- Sb2S3 (space group Pnma), -0.75% uniaxial strain along [010]: CHGNet 0.3.0+D3(BJ) (machine-learned potential) average volume per atom 21.6 Å³/atom [experimental value: unstrained Sb2S3 (Pnma): volume 24.25 Å³/atom (diffraction)]
- NiTi (space group P4/mmm): DFT (LDA) average volume per atom 12.5 Å³/atom [experimental value: NiTi (P21/m): volume 13.64 Å³/atom (diffraction)]
- Sn4SiC3 (space group Pmm2): PET-OMat-S (machine-learned potential) average volume per atom 19.4 Å³/atom
- LuAlO3 (space group R-3): SevenNet-0 (machine-learned potential) average volume per atom 11.0 Å³/atom
- CdZnTe2 (space group P3m1), +1.6% biaxial strain in the (0001) plane: DFT-PBE average volume per atom 33.8 Å³/atom
- Fe3Co (space group Pmm2): DFT-PBEsol average volume per atom 9.8 Å³/atom
- potassium acid fluoride (space group I4/mcm), +0.75% strain applied along the [100] axis: PET-OMat-S+D3(BJ) (machine-learned potential) average volume per atom 13.7 Å³/atom [experimental value: unstrained KHF2 (I4/mcm): volume 13.68 Å³/atom (diffraction)]
- MgCdS2 (space group P3m1), under 8 GPa pressure: SevenNet-l3i5 (machine-learned potential) average volume per atom 21.9 Å³/atom
- Sr2TiPbO6 (space group Fm-3m): SCAN average volume per atom 13.5 Å³/atom
- TiMoN2 (space group P-6m2): PET-OMat-S (machine-learned potential) average volume per atom 9.9 Å³/atom
- Ag2CuIn (space group P4/mmm), under 16 GPa pressure: AM05 average volume per atom 14.9 Å³/atom
- In3P2Sb (space group I-4m2): DFT-PBEsol average volume per atom 28.3 Å³/atom